Formula  Space group  experiment  Method  V/N [Å^3/atom]
AlN  #225  AlN (P63mc): volume 10.43 Å³/atom (diffraction)  rSCAN  8.2